Computed values

Formula & Space group & Case & Method & Result & measured \\
\hline
rhombohedral SSb$_2$Zn & #160 & - & optB88-vdW & calculated smallest valence-to-conduction band gap at the same k-point 0.396 eV & - \\
monoclinic AgCdInSe$_3$ & #8 & - & GW (G0W0@r2SCAN) & calculated smallest valence-to-conduction band gap at the same k-point 0.574 eV & - \\
cubic AlAuHf & #216 & +1% equibiaxial strain in (001), other strain components zero & LDA & calculated smallest valence-to-conduction band gap at the same k-point 0.627 eV & - \\
AgCd2AlTe4 & I-42m & at 1.5 GPa & HSE06 & calculated smallest valence-to-conduction band gap at the same k-point 1.889 eV & - \\
monoclinic As$_2$Se$_3$ & #12 & -1.5% uniaxial strain parallel to [100] & HSE06+D3(BJ) & calculated smallest valence-to-conduction band gap at the same k-point 1.006 eV; E$_{strained}$ − E$_{unstrained}$ 0.904 meV/atom; uniaxial stress (tension positive) -0.943 GPa & unstrained As2Se3 (phase not stated): smallest direct gap 2.0 eV (single crystal, 300 K, optical absorption) \\
Mg2Cd3S3Se2 & R3m & +1.5% biaxial strain in the (0001) plane & r2SCAN & calculated smallest valence-to-conduction band gap at the same k-point 1.500 eV & - \\
Sr3Mg2Cu2As4 & P-3m1 & - & HISS & calculated smallest valence-to-conduction band gap at the same k-point 1.663 eV; hole effective mass (harmonic mean over directions) 0.195 m₀ & - \\
half-Heusler PdSnZr & - & - & HSE06 & calculated smallest valence-to-conduction band gap at the same k-point 1.478 eV & - \\
tetragonal AlAuTe$_2$ & #122 & lattice parameters set to AuGaTe$_2$ values & r2SCAN+SOC & calculated smallest valence-to-conduction band gap at the same k-point 0.583 eV & - \\
orthorhombic BaOSZn & #63 & - & LDA & calculated smallest valence-to-conduction band gap at the same k-point 2.172 eV & - \\
tetragonal CsKMg$_4$P$_4$Rb$_2$ & #107 & (100) in-plane biaxial strain of -1% & HSE06 & calculated smallest valence-to-conduction band gap at the same k-point 2.442 eV & - \\
ilmenite-type O$_3$TiZn & - & +2.25% uniaxial strain parallel to [0001] & rev-vdW-DF2 & calculated smallest valence-to-conduction band gap at the same k-point 3.061 eV & unstrained O3TiZn (R-3): band gap 3.1 eV \\
hexagonal GaTe & - & +2.4% uniaxial strain parallel to [1$\bar{1}$00] & HSE06+D3 & calculated smallest valence-to-conduction band gap at the same k-point 1.242 eV; E$_{strained}$ − E$_{unstrained}$ 3.758 meV/atom; uniaxial stress (tension positive) 1.645 GPa & GaTe (P63/mmc): smallest direct gap 1.45 eV (film, optical transmission) \\
rhombohedral NaSSeY & #160 & - & DD-r2SCANH & calculated smallest valence-to-conduction band gap at the same k-point 4.282 eV & - \\
geikielite (MgO$_3$Ti) & - & (11$\bar{2}$0) in-plane biaxial strain of +1% & PBEsol & calculated smallest valence-to-conduction band gap at the same k-point 3.591 eV & unstrained MgO3Ti (geikielite, R-3): band gap 3.7 eV \\
rhombohedral BePb$_2$Te$_5$Zn$_2$ & #160 & - & HSE06 & calculated smallest valence-to-conduction band gap at the same k-point 1.166 eV; hole effective mass (harmonic mean over directions) 0.527 m₀ & - \\
pyrochlore Lu$_2$O$_7$Ti$_2$ & - & -1% uniaxial strain parallel to [001] & DD-RSH-CAM & calculated smallest valence-to-conduction band gap at the same k-point 5.450 eV & - \\
monoclinic Br$_6$TiTl$_2$ & #12 & lattice parameters set to Tl$_2$ZrBr$_6$ values & M05-2X & calculated smallest valence-to-conduction band gap at the same k-point 5.519 eV & - \\
Ag2SiTe3 & P21/c & - & PBEsol & calculated smallest valence-to-conduction band gap at the same k-point 0.695 eV & - \\
trigonal BeSe$_2$Zn & #156 & - & RS-DDH & calculated smallest valence-to-conduction band gap at the same k-point 3.406 eV & - \\
cubic Cu$_3$N & - & (001) in-plane biaxial strain of +0.75% & HSE06 & calculated smallest valence-to-conduction band gap at the same k-point 1.717 eV; E$_{strained}$ − E$_{unstrained}$ 1.275 meV/atom; mean biaxial stress (tension positive) 1.933 GPa & Cu3N (Pm-3m): smallest direct gap 2.21 eV (film, deposited in pure N2 at 3.5 Pa, Tauc plot) \\
tetragonal BaN$_2$Ti & #122 & P = 10 GPa & HSE06 & calculated smallest valence-to-conduction band gap at the same k-point 2.849 eV & - \\
orthorhombic CdS$_3$Sr$_2$ & #71 & - & GW (G0W0@r2SCAN) & calculated smallest valence-to-conduction band gap at the same k-point 3.446 eV & - \\
CdZn2HgSeTe3 & Cm & - & r2SCAN & calculated smallest valence-to-conduction band gap at the same k-point 0.726 eV & - \\
tetragonal Cs2MgPbSe4 & No. 121 & cell parameters taken from Cs2MgPbTe4 & HSE06 & calculated smallest valence-to-conduction band gap at the same k-point 1.884 eV & - \\
monoclinic Mg$_3$Se$_5$Zn$_2$ & #12 & - & r2SCANh & calculated smallest valence-to-conduction band gap at the same k-point 1.643 eV & - \\
monoclinic As$_2$AuCs$_4$Cu & #12 & - & AM05 & calculated smallest valence-to-conduction band gap at the same k-point 1.034 eV & - \\
trigonal Ba$_3$Se$_2$Te & #164 & - & DD-RSH-CAM & calculated smallest valence-to-conduction band gap at the same k-point 3.217 eV & - \\
trigonal AlGa$_7$Se$_8$ & #156 & - & HSE06+D3(BJ) & calculated smallest valence-to-conduction band gap at the same k-point 1.938 eV; hole effective mass (harmonic mean over directions) 0.318 m₀ & - \\
rhombohedral AsB$_4$N$_2$P & #160 & -1% uniaxial strain parallel to [0001] & HSE06 & calculated smallest valence-to-conduction band gap at the same k-point 1.656 eV; E$_{strained}$ − E$_{unstrained}$ 1.693 meV/atom; uniaxial stress (tension positive) -5.997 GPa & - \\
KTl2TaO4 & Cm & - & TPSSh & calculated smallest valence-to-conduction band gap at the same k-point 4.085 eV & - \\
Sr2Ca2Bi2S & I4/mmm & -3% uniaxial strain along [001] & GW (G0W0@HSE06) & calculated smallest valence-to-conduction band gap at the same k-point 1.316 eV & - \\